First-principles data

With DFT-LDA, we obtain for Al2NP (P3m1) (at p = 3 GPa) a cell volume per atom of 14.3 Å³/atom.
With DFT (PBEsol), we obtain for Ba2ZrTiO6 (Fm-3m) ((001) biaxial strain, ε = +2%) a cell volume per atom of 13.9 Å³/atom.
With DFT (PBE), we obtain for HfZrTi2Si4 (Pm) (+1.2% biaxial strain in the (001) plane) a cell volume per atom of 16.6 Å³/atom.
Calculations on gamma-HMnO2 with PBE+U yield a cell volume per atom of 8.7 Å³/atom. Experimentally, it has a volume of 8.45 Å³/atom (diffraction).
Calculations on ordered Sn0.5Ge0.5 (P63mc) (at p = 1.5 GPa) with r2SCAN meta-GGA yield a cell volume per atom of 28.0 Å³/atom.
With rigid-ion Morse (force field), we obtain for tetragonal ZrO2 ((110) biaxial strain, ε = -3.6%) (remark: doubtful) a cell volume per atom of 10.4 Å³/atom. As measured, unstrained ZrO2 (P42/nmc) has a volume of 11.13 Å³/atom (diffraction).
With DFT (PBE), we obtain for Fe3Co2Pd5 (C2/m) ((100) biaxial strain, ε = -0.8%) a cell volume per atom of 13.5 Å³/atom.
With PET-OMat-S (machine-learned potential), we obtain for TiMo2SnS8 (C2/m) (+0.8% biaxial strain in the (001) plane) a cell volume per atom of 21.3 Å³/atom.
With DFT-LDA, we obtain for BeCdNCl (P3m1) (at 5 GPa) a cell volume per atom of 15.2 Å³/atom.
Calculations on Ta3WN4 (Imm2) ((010) biaxial strain, ε = -2%) with r2SCAN meta-GGA yield a cell volume per atom of 10.3 Å³/atom.
With DFT (PBE), we obtain for Ag2NiSn (Pm) ((001) biaxial strain, ε = +1.2%) a cell volume per atom of 17.7 Å³/atom.
With SevenNet-0 (machine-learned potential), we obtain for SnSi5Ge6 (Pmm2) (+1.5% axial strain in the [010] direction) a cell volume per atom of 23.0 Å³/atom.
Calculations on pyrochlore La2Hf2O7 (Fd-3m) with PET-OMAD-S (machine-learned potential) yield a cell volume per atom of 14.2 Å³/atom.
With PET-OMat-S (machine-learned potential), we obtain for B20 CoSi ((001) biaxial strain, ε = -0.5%) a cell volume per atom of 10.8 Å³/atom.
With r²SCAN+rVV10, we obtain for NbSTe (P-6m2) a cell volume per atom of 23.2 Å³/atom.
With DFT (PBE), we obtain for Cu2MnSnTe4 (I-42m) a cell volume per atom of 30.1 Å³/atom.
Calculations on Ag2TaNbO6 (R3) (+1% biaxial strain in the (11-20) plane) with PET-OMAD-S+D3(BJ) (machine-learned potential) yield a cell volume per atom of 11.8 Å³/atom.
With optB88-vdW, we obtain for pyrite-type CdS2 (Pa-3) (+2% axial strain in the [111] direction) a cell volume per atom of 22.0 Å³/atom.
Calculations on ordered Si0.5Ge0.5 (P21) with DFT-LDA yield a cell volume per atom of 18.8 Å³/atom.
With DFT-LDA, we obtain for Ca2SrPBi (P4/mmm) a cell volume per atom of 30.1 Å³/atom.
Calculations on AuZnGa (F-43m) with MACE-MPA-0 (machine-learned potential) yield a cell volume per atom of 19.3 Å³/atom.
Calculations on B8N7As (Fmm2) with rev-vdW-DF2 yield a cell volume per atom of 10.0 Å³/atom.
With DFT (PBE), we obtain for K2PbSnBr6 (P4/mmm) a cell volume per atom of 41.6 Å³/atom.
With PBE+D3(BJ), we obtain for gamma-CuBr (F-43m) (+2% axial strain in the [111] direction) a cell volume per atom of 22.9 Å³/atom. Experimentally, unstrained CuBr (F-43m) has a volume of 23.09 Å³/atom (diffraction).